First-principles data

Calculations on KCaHf2O6 (Cmmm) with SevenNet-0 (machine-learned potential) yield a bulk modulus of 130 GPa.

With PBEsol, we obtain for K5AuAs2 (R-3m) a bulk modulus of 20 GPa.

With PBEsol, we obtain for Cd5 S2 Te4 Zn1 (P3m1) a bulk modulus of 47 GPa.

With MACE-MPA-0 (machine-learned potential), we obtain for Ba1 Ge2 Pt1 (R-3m) a bulk modulus of 67 GPa.

With SevenNet-l3i5 (machine-learned potential), we obtain for Ti6CoCu (I4/mmm) a bulk modulus of 117 GPa.

With PET-OMat-S (machine-learned potential), we obtain for ScSb (P63/mmc) a bulk modulus of 64 GPa. Experiment gives ScSb (Fm-3m) a bulk modulus of 58 GPa.

With PBEsol, we obtain for Gd3Te2F4 (I4/mmm) a bulk modulus of 74 GPa.

With PET-OMAD-S (machine-learned potential), we obtain for Cd1 Mg4 S2 Se3 (Imm2) a bulk modulus of 51 GPa.

With PET-OMat-S (machine-learned potential), we obtain for C3 Mo2 Nb4 (P3m1) a bulk modulus of 226 GPa.

Calculations on Ni4 Pd3 Pt1 (I4/mmm) with PET-OMat-S (machine-learned potential) yield a bulk modulus of 185 GPa.

Calculations on Sr2ZrNi3Sb4 (P-4m2) with PBEsol yield a bulk modulus of 83 GPa.

With EAM (force field), we obtain for Ni3Ag2Cu2 (C2/m) a bulk modulus of 110 GPa.

With r2SCAN, we obtain for Co3 Si5 Ta1 (I-4m2) a bulk modulus of 197 GPa.

With MACE-MPA-0 (machine-learned potential), we obtain for Ag1 Pd4 Re1 (Pmmm) a bulk modulus of 169 GPa.

Calculations on Rb4Mg2SnSi (Amm2) (on the lattice of Cs4Mg2SnSi) with PET-OMat-S (machine-learned potential) yield a bulk modulus of 7 GPa.

With r2SCAN, we obtain for Sc3 Zn4 (I4/mmm) a bulk modulus of 78 GPa.

With HSE06, we obtain for BiSF (P4/nmm) (on the lattice of YSF) a bulk modulus of 156 GPa.

With r2SCAN, we obtain for In1 Sc1 Se2 (R-3m) a bulk modulus of 46 GPa.

With PET-OMat-S (machine-learned potential), we obtain for Pb4SnSe3Te2 (R-3m) a bulk modulus of 44 GPa.

Calculations on Al3NiPt (P3m1) with PET-OMat-S (machine-learned potential) yield a bulk modulus of 140 GPa.

Calculations on Au2 Mn1 Rh5 (I4/mmm) with PBEsol (remark: not the ground state) yield a bulk modulus of 233 GPa.

Calculations on Ge5 Nb2 Si1 W1 (C2) with PBEsol yield a bulk modulus of 174 GPa.

With PET-OMat-S (machine-learned potential), we obtain for L12 PtCo3 a bulk modulus of 118 GPa.

Calculations on MgZn3Se4 (P-43m) with PET-MAD-S 1.6+D3(BJ) (machine-learned potential) yield a bulk modulus of 59 GPa.

Calculations on Co3 Mn1 (P-6m2) with SevenNet-0 (machine-learned potential) yield a bulk modulus of 209 GPa.

With MACE-MPA-0 (machine-learned potential), we obtain for Co1 Ni1 Si1 (P4/nmm) (cell parameters taken from RuCoSi) a bulk modulus of 151 GPa.

With SevenNet-l3i5 (machine-learned potential), we obtain for Ni1 Sc1 Ti1 (Pnma) (remark: doubtful: it relaxed to a cell whose proportions differ from the given one's by over 8%) a bulk modulus of 107 GPa.

Calculations on Hf1 Mo8 (I4/mmm) with r2SCAN yield a bulk modulus of 244 GPa.

With PET-OMAD-S (machine-learned potential), we obtain for Cd2 S5 Te1 Zn4 (P3) a bulk modulus of 65 GPa.

Calculations on ordered Ga0.875Al0.125Se (P3m1) with r2SCAN+D3(BJ) yield a bulk modulus of 31 GPa.

Calculations on Bi2 Ca1 O6 (P-31m) with MACE-MPA-0 (machine-learned potential) yield a bulk modulus of 80 GPa.

With MACE-MPA-0 (machine-learned potential), we obtain for hcp Li a bulk modulus of 15 GPa. As measured, Li (Im-3m) has a bulk modulus of 11.1 GPa (polycrystal, 295 K, ultrasonic pulse-echo).